First-principles data

LDA run on KP3 (I4/mcm) finished: calculated lowest direct bandgap = 0.825 eV
HSE run on MgCdZn2O4 (P3m1) finished: calculated lowest direct bandgap = 1.913 eV
r2SCAN+SOC run on Cu4Sn (I4/m) finished: mean atomic volume = 13 Å3/atom
HSE run on FeO2 (P42nm) finished: calculated band-gap energy = 1.3 eV
r²SCAN run on CaB2SiO6 (R-3), +1% biaxial strain in the (11-20) plane finished: min. optical phonon freq. at Γ (imag. as negative) = 185.8 1/cm, mean high-frequency relative permittivity = 2.959, zero-frequency electronic refractive index (directional average) = 1.720
HLE16 run on BaSrTi2O6 (Fm-3m) finished: mean high-frequency relative permittivity = 6.543, zero-frequency electronic refractive index (directional average) = 2.558, linear birefringence (e-ray index minus o-ray index) = 0.000 [observed: Ba0.5Sr0.5TiO3 (alloy, Pm-3m): electronic permittivity 5.37 (298 K, square of refractive index, film deposited at 0% OMR, refractive index squared), refractive index 2.37 (film, at 600 nm, 298 K)]
r²SCAN run on PtCd2 (Cmcm) finished: mean atomic volume = 18 Å3/atom
PET-OMat-S (machine-learned potential) run on Cs2PuCl6 (P-3m1), (11-20) plane strained biaxially by +1.6% finished: mean atomic volume = 36 Å3/atom [observed: unstrained Cs2PuCl6 (P-3m1): volume 32.26 Å³/atom (diffraction)]
GGA-PBEsol run on Nb2VRh (P4/mmm) finished: min. optical phonon freq. at Γ (imag. as negative) = 124.9 1/cm, ρph(300 K) in the ab plane = 39.10 μΩ cm, 300 K lattice-scattering resistivity along c = 63.99 μΩ cm, electron-phonon interaction constant lambda = 0.731, electronic mean free path ℓ at 300 K = 3.096 nm
GGA-PBEsol run on Ba2AlAsO6 (Fm-3m) finished: bulk modulus B = 166 GPa
r2SCAN+SOC run on HfVPt2 (Imma) (remark: doubtful: the cell and its end members may not have kept one structure) finished: enthalpy of mixing ΔH_mix from the P4/nmm end members HfPt and VPt = 67.12 meV atom⁻¹
rVV10 run on GeBi4Te7 (P-3m1), +4.5% shear deformation between [1-100] and [0001] finished: energy difference ΔE with respect to the unstrained lattice = 6.690 meV atom⁻¹, shear stress = 1.394 GPa
GGA-PBEsol run on BaPbBO3Br (P3) finished: static dielectric constant κ = 10
HSE06+D3(BJ) run on InGa2Te2Se (Cm), (001) plane strained biaxially by -1.5% finished: calculated lowest direct bandgap = 1.854 eV
LDA run on NbWCr2 (Fm-3m) finished: mean atomic volume = 14 Å3/atom
PET-MAD-S 1.6 (machine-learned potential) run on Ta2NbC2Si (I4mm) (remark: without LO-TO splitting) finished: highest-frequency Γ mode without LO–TO splitting = 618 1/cm
HSE run on CuAg4In3 (P-6m2), on the lattice of AuAg4In3 finished: calculated band-gap energy = 0.0 eV
MACE-MPA-0 (machine-learned potential) run on Cd4SnTe5 (R-3m) finished: elastic stiffness constant C44 = 18.73 GPa, isotropic Poisson ratio (VRH) = 0.320, longitudinal wave speed cL in a polycrystal = 3.142 km/s, vt (polycrystal) = 1.616 km/s, ΘD (elastic) = 174.1 K
SOGGA run on In2GeO (I-42d) finished: mean atomic volume = 21 Å3/atom
LDA run on BaAu3Ga2 (P6/mmm) finished: average DOS within approximately ±0.2 eV of the Fermi level = 0.428 states/eV per atom
HSE run on Y2HfO3 (I4/mmm), in the unit cell of Y2HfN3 finished: calculated band-gap energy = 0.0 eV
optPBE-vdW run on SrMgZn2 (Amm2) finished: average DOS within approximately ±0.2 eV of the Fermi level = 0.552 states/eV per atom, ⟨vF⟩ = 5.575 10⁵ m/s
HSE run on Rb2CdF2Cl2 (I4/mmm) finished: calculated lowest direct bandgap = 5.553 eV, hole effective mass mh* harmonically averaged over directions = 3.730 m_e, polycrystalline shear modulus in the Voigt-Reuss-Hill approximation = 12.30 GPa, isotropic Young's modulus in the Voigt–Reuss–Hill (VRH) scheme = 31.63 GPa, elastic stiffness constant C11 = 53.16 GPa, elastic stiffness constant C12 = 25.05 GPa
r²SCAN run on LiH (R3m) finished: min. optical phonon freq. at Γ (imag. as negative) = 206.7 1/cm, mean high-frequency relative permittivity = 3.735, zero-frequency electronic refractive index (directional average) = 1.933, linear birefringence (e-ray index minus o-ray index) = 0.021 [observed: LiH (Fm-3m): electronic permittivity 3.6 (low temperature), refractive index 1.9 (prism indices at 436-589 nm extrapolated to infinite wavelength)]